Cu1 Se3 Sr1 Y1 (P2₁/m, #11) by HSE06 hybrid DFT => calculated lowest direct bandgap 1.613 eV
(100) Mg1 O2 Zn1 surface (Pna2₁, #33), 11.3-Å-thick slab by HSE06 hybrid DFT => calculated lowest direct bandgap 3.588 eV [expt.: Mg1 O2 Zn1 (alloy, P63mc): band gap = 4.5 eV (film)]
(11-20) Al1 B1 In1 P3 surface (P3m1, #156), 5.6-Å-thick slab by HSE06 hybrid DFT => calculated lowest direct bandgap 1.201 eV
(001) ullmannite-type IrSbSe surface, 12.4-Å-thick slab by GW (G0W0 from r2SCAN) => calculated lowest direct bandgap 1.097 eV